First-principles data

According to r2SCAN, α-silver metavanadate has an Ag-projected ⟨ωph⟩ of 81 cm^-1, a V-projected ⟨ωph⟩ of 391 cm^-1 and an O-projected ⟨ωph⟩ of 407 cm^-1.

At the r2SCAN+rVV10 level, triclinic V₂P₄S₁₃ (space group #2) shows a net magnetic moment μ of 0.00 μB/atom.

At the r2SCAN level, Ba3SrSi2 (space group Pmc21) (at 600 K) shows a median free path of the heat carriers of 8.3 nm, a median vg of heat-carrying phonons of 1.5 km/s and a κ-weighted median phonon relaxation time of 4.5 ps.

According to r2SCAN with spin–orbit coupling, electrons in ScTaO4 (space group Pnc2) has an absolute Seebeck coefficient S(T = 300 K) at doping level N = 1e+18 cm⁻³ of -579 μV K⁻¹, an absolute Seebeck coefficient S(T = 300 K) at doping level N = 1e+19 cm⁻³ of -381 μV K⁻¹, an absolute Seebeck coefficient S(T = 300 K) at doping level N = 1e+20 cm⁻³ of -194 μV K⁻¹ and an absolute Seebeck coefficient S(T = 300 K) at doping level N = 1e+21 cm⁻³ of -79 μV K⁻¹.

According to r2SCAN+rVV10 and r2SCAN, monoclinic C₅H₆BiCl₄N (space group #9) has a frequency of the most intense IR-active phonon of 3370 cm^-1, an integrated intensity of the strongest infrared absorption band of 921 km/mol, a sum of IR intensities of 3336 km/mol and a highest polar LO phonon frequency of 3378 cm^-1.

At the r2SCAN+rVV10 level, SrCr4Se8 (space group R-3m) (at 300 K) shows a frequency at which the normalised accumulated lattice thermal conductivity reaches 50% of 41 cm^-1 and a frequency at which the normalised accumulated lattice thermal conductivity reaches 90% of 91 cm^-1.

At the r2SCAN level, monoclinic Ca₂AlSbO₆ (space group #14) (at a temperature of 300 K) shows a median free path of the heat carriers of 47 nm, a median vg of heat-carrying phonons of 4.2 km/s and a κ-weighted median phonon relaxation time of 9.6 ps.

According to r2SCAN, α2-trititanium aluminide has a phonon energy at 50% accumulation of the 77 K electrical resistivity of 21 meV.

According to r2SCAN, tetragonal Al₂Sn(BO₃)₂F₂ (space group #141) has an rms vibrational amplitude of aluminum along a single axis at T = 0 K of 0.043 Å, an rms vibrational amplitude of tin along a single axis at T = 0 K of 0.038 Å, an rms vibrational amplitude of boron along a single axis at T = 0 K of 0.051 Å, an rms vibrational amplitude of oxygen along a single axis at T = 0 K of 0.055 Å and an rms vibrational amplitude of fluorine along a single axis at T = 0 K of 0.057 Å.

At the r2SCAN+rVV10 level, rhombohedral nickel phosphorus trisulfide (NiPS₃) (space group #148) (at a temperature of 300 K) shows a frequency below which phonons contribute 50% of κL in 100 nm grains of 74 cm^-1 and a frequency below which phonons contribute 90% of κL in 100 nm grains of 135 cm^-1.

At the r2SCAN with spin–orbit coupling level, hole transport in half-Heusler MgCuSb (space group #216) (remark: The undoped crystal's own electrons and holes change the coefficient by 10 μV/K or more up to 10²¹ per cm³ at 300 K, up to 10²¹ at 600 K and up to 10²¹ at 900 K, and the second set's often at heavier doping and lower temperature too. Those values hang on the overlap, and on giving electrons and holes the same relaxation time. r2SCAN can close a real gap. HSE06 gives these bands no gap) shows an absolute Seebeck coefficient S(T = 900 K) at doping level N = 1e+18 cm⁻³ of 0 μV K⁻¹, an absolute Seebeck coefficient S(T = 900 K) at doping level N = 1e+19 cm⁻³ of 1 μV K⁻¹, an absolute Seebeck coefficient S(T = 900 K) at doping level N = 1e+20 cm⁻³ of 4 μV K⁻¹ and an absolute Seebeck coefficient S(T = 900 K) at doping level N = 1e+21 cm⁻³ of 33 μV K⁻¹.

According to r2SCAN, orthorhombic SrGaH₅ (space group #62) has a mean on-site interatomic force constant (IFC) for Sr of 77 N/m, a mean on-site interatomic force constant (IFC) for Ga of 277 N/m and a mean on-site interatomic force constant (IFC) for H of 77 N/m.

According to HSE06 with spin–orbit coupling, hole transport in tetragonal CuAlGeTe₄ (space group #82) has a peak τ-scaled power factor σS²/τ at 300 K under the constraint abs(S) ≥ 100 μV K⁻¹ of 4.8 ×10¹⁰ W/(m K² s) and a peak τ-scaled power factor σS²/τ at 600 K under the constraint abs(S) ≥ 100 μV K⁻¹ of 21 ×10¹⁰ W/(m K² s).

According to HSE06 with spin–orbit coupling, CB electrons in cubic ordered Mg₀.₂₅Cd₀.₇₅Se (space group #215) has a largest ratio of power factor to scattering time at 300 K of 1.5 ×10¹⁰ W/(m K² s), a largest ratio of power factor to scattering time at 600 K of 4.2 ×10¹⁰ W/(m K² s) and a largest ratio of power factor to scattering time at 900 K of 7.5 ×10¹⁰ W/(m K² s).

According to r2SCAN+U, B1 manganese(II) oxide (remark: without LO-TO splitting) has a highest phonon wavenumber at q = 0 (without LO–TO splitting) of 286 cm^-1. As measured, it has a highest zone-centre phonon of 267 cm⁻¹ (295 K, infrared reflectivity).

According to r2SCAN+rVV10, rhombohedral tungsten disulfide has a specific heat capacity at 300 K of 0.255 kJ/(kg K).

According to r2SCAN+rVV10, Ba2ScInS5 (space group Cmc21) has a mean on-site interatomic force constant (IFC) for Ba of 80 N/m, a mean on-site interatomic force constant (IFC) for Sc of 119 N/m, a mean on-site interatomic force constant (IFC) for In of 168 N/m and a mean on-site interatomic force constant (IFC) for S of 102 N/m.

At the r2SCAN+U level, perovskite thulium orthochromite (at a temperature of 300 K) shows a lattice heat conductivity of 8.7 W/(m·K), an isotope-pure lattice thermal conductivity (LTC) of 8.7 W/(m·K), a κ_lat (grain size 100 nm) of 4.8 W/(m·K), a thermal diffusivity of the lattice of 2.9 mm²/s, a CV per unit volume of 2.94 MJ/(m³ K) and a heat-capacity-weighted anharmonic linewidth-to-frequency ratio in percent of 1.5.

At the r2SCAN level, the XPS Co 2p signal of cubic Laves phase ScCo₂ (reference: CoTe2, in space group 164) shows a XPS binding energy referenced to EF of 778.31 eV, a binding energy shift ΔEB of 0.25 eV, an initial-state BE shift of 0.75 eV and a core-hole screening contribution to the binding energy shift of -0.49 eV.

According to HSE06, monoclinic Ho(CH₃ON)₂(HCO₂)₃ (space group #5) has an electronic contribution to the dielectric constant of 2.48, a refraction index of 1.58, an optical anisotropy Δn of 0.040, a reflectance in the transparent region below the gap of 0.050 and an electronic polarizability αe of 19.3 Å³ per formula unit.

At the r2SCAN+U level, triclinic CoFeF₆ (space group #2) (remark: has imaginary modes) shows a lowest phonon frequency ω_min (imaginary shown as negative) of -107 cm^-1, a maximum phonon frequency of 658 cm^-1 and a frequency of the uppermost LO branch as q → 0 of 658 cm^-1.

At the r2SCAN with spin–orbit coupling level, hole transport in orthorhombic Na₂AgAs (space group #63) (remark: The undoped crystal's own electrons and holes change the coefficient by 10 μV/K or more up to 10¹⁸ per cm³ at 900 K, and the second set's often at heavier doping and lower temperature too. Those values hang on the gap, and on giving electrons and holes the same relaxation time. r2SCAN usually makes a gap too narrow. HSE06 gives these bands a gap of 1.22 eV) shows an absolute Seebeck coefficient S(T = 900 K) at doping level N = 1e+18 cm⁻³ of 528 μV K⁻¹, an absolute Seebeck coefficient S(T = 900 K) at doping level N = 1e+19 cm⁻³ of 515 μV K⁻¹, an absolute Seebeck coefficient S(T = 900 K) at doping level N = 1e+20 cm⁻³ of 322 μV K⁻¹ and an absolute Seebeck coefficient S(T = 900 K) at doping level N = 1e+21 cm⁻³ of 146 μV K⁻¹.

At the r2SCAN+rVV10 level, triclinic Gd₇CoI₁₂ (space group #1) (remark: without LO-TO splitting) shows a highest phonon wavenumber at q = 0 (without LO–TO splitting) of 225 cm^-1.

According to r2SCAN+rVV10 and r2SCAN, tetragonal InAsS₄ (space group #82) (remark: signs depend on the cell's orientation) has a piezoelectric charge coefficient d14 of 0.0 pC/N, a piezoelectric charge coefficient d15 of -1.5 pC/N, a piezoelectric charge coefficient d31 of -6.1 pC/N and a piezoelectric charge coefficient d36 of -19.4 pC/N.